Computed values

With MS0, we obtain for C22H12S4 in P-1 (at a pressure of 2 GPa) a mean electron mass of 3.22 m_e. Calculations on Li6TaBiO8 in Fmm2 (-1% uniaxial deformation along [010]) with r2SCAN yield a mean electron mass of 1.09 m_e. Calculations on LaYScAlO6 in R3 (-1% uniaxial deformation along [11-20]) with PBEsol (remark: doubtful) yield a mean electron mass of 1.01 m_e. With HSE06, we obtain for NaLiV2Se3S in C2/m (+3% biaxial strain in the (001) plane) a mean electron mass of 0.54 m_e. Calculations on K4MgAsP in R3m with SCAN yield a mean electron mass of 0.24 m_e. With rVV10, we obtain for C3H5AuFN in P21/m a mean electron mass of 1.66 m_e. Calculations on SnPb2STe2 in P-3m1 with LDA yield a mean electron mass of 0.12 m_e. Calculations on N-niobium pentoxide (biaxially strained by +2% in the (001) plane, cell otherwise fixed) with HISS yield a mean electron mass of 0.79 m_e. Measurements on Nb2O5 (α) find an electron mass of 4 m_e (oxygen-deficient, n-type, Seebeck effect). Calculations on CuAgGa2S3Te in Cm with MS2 yield a mean electron mass of 0.12 m_e. Calculations on Cs2TaSBr5 in I4mm with TPSS (remark: doubtful) yield a mean electron mass of 1.54 m_e. With rVV10, we obtain for C4HN5 in P21/c (+1.5% strain along [100], no Poisson relaxation) a mean electron mass of 2.70 m_e. Calculations on Sr2P2O2Se3 in C2/m with r2SCAN (remark: doubtful) yield a mean electron mass of 0.32 m_e. With TASK, we obtain for ordered Mg0.25Zn0.75Se in P-43m (same cell size and shape as MgZn3Po4) a mean electron mass of 0.18 m_e. With r²SCAN+D3(BJ), we obtain for C7H5NTe5 in P-1 (remark: doubtful: the gap is so narrow that the bands may be inverted) a mean electron mass of 1.11 m_e. Calculations on C5H7N11O6 in P-1 with r²SCAN+D4 yield a mean electron mass of 4.31 m_e. With GLLB-SC, we obtain for InGaP2 in P3m1 (-1.5% biaxial strain in the (0001) plane) a mean electron mass of 0.12 m_e. Measurements on InGaP2 (alloy, F-43m) find an electron mass of 0.092 m_e (film, optically detected cyclotron resonance). With PBEsol, we obtain for moganite (silica) in C2/c ((010) biaxial strain, ε = -0.8%) a mean electron mass of 0.50 m_e. Measurements on SiO2 (amorphous) find an electron mass of 0.5 m_e (film, tunnelling effective mass, thermally grown thin oxide, Fowler-Nordheim tunnelling). Calculations on C2H8N4O3 in P21/c with rVV10 yield a mean electron mass of 1.59 m_e. Calculations on C3H5NS2 in P-1 (at 4.5 GPa) with rVV10 yield a mean electron mass of 2.17 m_e. With PBEsol, we obtain for Sc2TiO5 in Cmcm (+1.6% biaxial strain in the (001) plane) a mean electron mass of 3.57 m_e. With LAK, we obtain for BaCuPO4 in I-4 a mean electron mass of 0.52 m_e. Calculations on BiGaSeO6 in P312 with PBEsol yield a mean electron mass of 0.80 m_e. With r2SCAN, we obtain for Pb7SSe4Te2 in R-3m (+0.8% uniaxial deformation along [11-20]) (remark: doubtful) a mean electron mass of 0.15 m_e. With HSE06+D3, we obtain for ZnAs2Te in R3m ((0001) biaxial strain, ε = +0.5%) (remark: doubtful) a mean electron mass of 0.23 m_e.